r²SCAN gives Ca2P2S6 (P2_1/c, monoclinic) a volume per atom of 22.2 Å^3/atom.
r2SCAN+rVV10 predicts that KAgSe2 (Pmmm) has a volume per atom of 28.5 Å^3/atom.
r2SCAN+U predicts that MnAsO4 (P21/c) has a volume per atom of 12.0 Å^3/atom. Measurements on it find a volume of 11.89 Å³/atom (293 K, diffraction).
GGA-PBEsol predicts that intermetallic Ti2CuIn (I4/mmm, tetragonal) has a volume per atom of 16.1 Å^3/atom.